DFT results

Formula  Symmetry  System  experiment  Theory  Remark  Calculated band gap [eV]
Bi2Sb2Se3STe2  Pm  applied [100]–[010] shear of +0.75%  -  HSE06@PBE  -  0.92
cubic Sr2NiWO6  -  -  Sr2NiWO6 (I4/m): band gap = 3.17 eV (powder, diffuse reflectance)  DFT-HSE06  -  3.69
LiMnAu2  Fm-3m  P = 2 GPa  -  RPBE  -  0.00
SnSiC2  P3m1  -  -  GW (G0W0 from PBE)  -  1.63
w-BAs  -  -  BAs (zincblende, F-43m): band gap = 1.82 eV  DFT-HSE06  -  1.87
ZnCd2WN4  Pc  -  -  WC  -  1.35
TiNbN2  P4/mmm  -0.8% biaxial strain in the (001) plane  -  WC  -  0.00
ScGe2NbO6  Amm2  (001)-plane biaxial strain: -3%, cell clamped out of plane  -  DFT-PBE  -  2.87
pyrite-type RuS2  Pa-3  +1.5% biaxial strain in the (001) plane, other dimensions held  unstrained RuS2 (Pa-3): band gap = 1.22 eV (single crystal, optical absorption)  HSE06@PBE  -  1.70
β-BiI  -  +1% isotropic strain within the (100) plane  BiI (C2/m): band gap = 0.12 eV (at 316 K, by angle-resolved photoemission, on a single crystal)  HSE06@PBE  -  1.00
SnHf3O8  P3m1  +1.5% isotropic strain within the (0001) plane  -  DFT-PBE  -  3.89
Ag6SbAsO8  P23  -  -  DFT (LDA)  -  0.00
spinel Ni2GeO4  -  +0.75% isotropic strain within the (001) plane  -  DFT-PBEsol  -  0.58
Zr3TiN4  R-3m  applied [1-100]–[0001] shear of +5.4%  -  DFT-PBE  -  0.00
2H-WS2  P63/mmc  -  band gap = 1.35 eV (2H)  PBE0  -  2.24
Cu2Se  Pn-3m  -  Cu2Se (phase not stated): band gap = 1.2 eV  GW (G0W0 from PBE)  -  2.19
In5P4As  I-4  at 6 GPa  -  r2SCAN+rVV10  -  1.17
InGaAs2  P3m1  -1.5% biaxial strain in the (0001) plane  unstrained Ga0.5In0.5As (alloy, F-43m): band gap = 0.81 eV  DFT-PBE  -  0.00
CdZnSe2  P3m1  -  CdZnSe2 (alloy, F-43m): band gap = 2.1 eV (experimental value quoted from Adachi's 2009 compilation)  r2SCAN+SOC  -  1.18
In6ClBr5  C2/m  -  -  LAK  -  1.55
WSSe  P-6m2  30% unlike-species pairs, P-6m2 ordering  WSSe (P3m1): optical gap = 1.84 eV (film, 1 layer, photoluminescence band centre)  PBE+D3(BJ)  -  0.85
CaZrPd4P4  C2/m  +1% isotropic strain within the (100) plane  -  DFT-PBEsol  -  0.00
KLaZr2O6  I-42m  at 3 GPa  -  DFT-HSE06  -  5.52
Na2BaSi4  Ima2  -  -  HSE03  -  1.37
Pb3ZrTi2O9  P4mm  +2.4% isotropic strain within the (100) plane  -  DFT-HSE06  -  3.18
LaAgOSe  I41md  at 4 GPa  -  DFT-PBEsol  -  0.49
WCoAl  P3112  -  -  LAK  -  0.00
Sc2MnS4  Fd-3m  -  -  DFT-HSE06  -  1.86
AsGa2Al3N6  Cm  -  -  GW (G0W0 from PBE)  doubtful: the cell's symmetry or starting geometry may have kept it from a lower structure  1.66
SnSi2O6  C2  +2.4% isotropic strain within the (010) plane  -  mBJ  -  5.21
VFeP2S6  C2  +2% biaxial strain in the (001) plane  -  DFT-HSE06  -  2.29
In5GaAs6  P-4m2  P = 1.5 GPa  -  PBEsol0  -  1.21